[PBEsol] tetragonal potassium cadmium chloride K₃Cd₂Cl₇ [I4/mmm], at the lattice parameters of Rb₃Cd₂Cl₇: theoretical bandgap = 2.42 eV
[HSE06] germanium: theoretical bandgap = 0.80 eV
[DD-PBE0] orthorhombic ordered Mo₀.₅W₀.₅Te₂ [Pmm2]: theoretical bandgap = 1.36 eV
[LDA (VWN)] rhombohedral cesium sodium mercury antimonide Cs₂Na₂HgSb₂ [R3̄m], at the lattice parameters of Cs₂Na₂HgAs₂: theoretical bandgap = 0.87 eV
[LDA] InGa4P2Sb3 [R3m], at 4 GPa: theoretical bandgap = 0.00 eV
[r2SCAN] tetragonal VCo₃Zn₂ intermetallic [P4/mmm]: theoretical bandgap = 0.00 eV
[DSH] rhombohedral CdAs₂PbO₆ [R3]: theoretical bandgap = 3.16 eV
[HSE06] trigonal K₂AlO₂F [P3̄m1]: theoretical bandgap = 6.00 eV
[HSE06] monoclinic ordered MoSi₀.₅Ge₁.₅ [Cm]: theoretical bandgap = 0.00 eV
[PBEsol] hexagonal MgHfZn₄ intermetallic [P6/mmm]: theoretical bandgap = 0.00 eV
[r2SCAN] tetragonal Cs₂CaH₂F₂ [I4/mmm], under an applied pressure of 2 GPa: theoretical bandgap = 3.95 eV
[HSEsol] orthorhombic ordered In₀.₂₅Ga₀.₇₅N [Pmm2]: theoretical bandgap = 1.98 eV; vs experiment: In0.25Ga0.75N (alloy, P63mc): band gap = 2.55 eV (film, 105 nm, 295 K, optical transmission)
[HSE06] cubic CrFeCoPb intermetallic [F4̄3m] (remark: doubtful): theoretical bandgap = 0.00 eV
[HSE12s] orthorhombic manganese rhodium boride Mn₂RhB₂ [Cmmm], +1.5% [010]/[001] shear strain: theoretical bandgap = 0.00 eV
[HSE06] AuBiOS [Cmme] (remark: doubtful): theoretical bandgap = 0.22 eV
[LDA] tetragonal tantalum monophosphide [I4₁md], +1.6% biaxial strain in (001), no Poisson relaxation: theoretical bandgap = 0.00 eV; vs experiment: unstrained TaP (I41md): band gap = 0 eV (metallic, no gap)
[r2SCAN] Z phase (NbCrN), uniaxial [001] strain of -1%: theoretical bandgap = 0.00 eV
[LDA] ZnAlSbS [R3m]: theoretical bandgap = 0.00 eV
[HSE06] cubic MnAl₄ intermetallic [Im3̄m], at the lattice parameters of MnGa₄: theoretical bandgap = 0.00 eV
[HSE03] ScCo2Hf [Fm-3m]: theoretical bandgap = 0.00 eV
[SCAN+rVV10] cubic AuPbBi intermetallic [F4̄3m]: theoretical bandgap = 0.00 eV
[HSE06] monoclinic magnesium gallium germanide Mg₂GaGe [C2]: theoretical bandgap = 0.00 eV
[PBEsol+DMFT] tetragonal SrRhGa intermetallic [P4/nmm], (001) biaxial strain, ε = +0.75%: theoretical bandgap = 0.00 eV
[DD-RSH-CAM] monoclinic calcium wolframate [P2/c], (100) biaxial strain, ε = +0.8%: theoretical bandgap = 6.49 eV